Calculated properties

| compound | space group | system | functional | remark | net magnetization [μB/atom] | experiment |
|---|---|---|---|---|---|---|
| CsNdS2 | R-3m | - | HLE17 | - | 0.75 | - |
| MnCo3B2 | Fmm2 | (110) facet, 7.2 Å thick film | GGA-PBEsol | - | 0.88 | - |
| Co5In2Ni | Cm | - | GGA-PBEsol | - | 1.04 | - |
| Hf6VZn5 | Cmmm | (010) facet, 6.9 Å thick film | GGA-PBEsol | - | 0.00 | - |
| MoZnInF6 | P312 | - | GGA-PBEsol | - | 0.33 | - |
| Co2Cu5 | R-3m | (11-20) facet, 6.2 Å thick film | optPBE-vdW | - | 0.48 | - |
| Fe2PtNi | I-4m2 | - | r²SCAN | - | 1.79 | - |
| Cr2CoGe | F-43m | (110) facet, 6.0 Å thick film | GGA-PBEsol | doubtful: the result may have an error that comes from the set-up or the analysis | 0.10 | - |
| Cr2AgS4 | C2/m | (001) facet, 15.8 Å thick film | GGA-PBEsol | - | 0.71 | - |
| Fe2CoGe | F-43m | - | GGA-PBEsol | - | 1.25 | saturation moment per atom = 1.25 μB (polycrystal, 5 K, SQUID magnetometry at 5 T) |
| Mn2Pd6Ag | C2/m | - | r²SCAN | not the ground state | 1.09 | - |
| CrSb3Se8 | R-3m | - | HSE06 | - | 0.23 | - |
| YScMn2CSi2 | Cm | (010) facet, 5.5 Å thick film | r²SCAN | - | 0.84 | - |
| NiPdAuZn | Pmmm | - | GGA-PBEsol | - | 0.06 | - |
| CsHg2GaSe4 | - | (001) surface slab, thickness ≈ 9 Å, indices referred to the ordered cell, Cu substituted for the outermost Hg | GGA-PBEsol | - | 0.12 | - |
| Cs3RbGd4Se8 | R-3m | - | r²SCAN | - | 1.75 | - |
| V2CdCl6 | C2/m | 2D slab, 2-layer-thick film | rVV10 | not the ground state | 0.67 | - |
| Fe3AuN | Pm-3m | - | OFR2 | - | 1.51 | - |
| Fe4Pt3Cu2 | C2/m | - | BEEF-vdW | - | 1.36 | - |
| TiMnRuAl | F-43m | (110) facet, 6.3 Å thick film | r²SCAN | doubtful | 0.74 | - |
| Ag2PdCoF6 | P-1 | (110) facet, 12.8 Å thick film | HSEsol | - | 0.30 | - |
| FePtPdNi | I-4m2 | (100) surface, 7.6 Å film | HSE06 | - | 1.28 | - |
| YVGe | P4/nmm | (001) facet, 7.6 Å thick film | GGA-PBEsol | - | 0.00 | - |
| Sc6ReO12 | R-3 | - | HISS | - | 0.05 | - |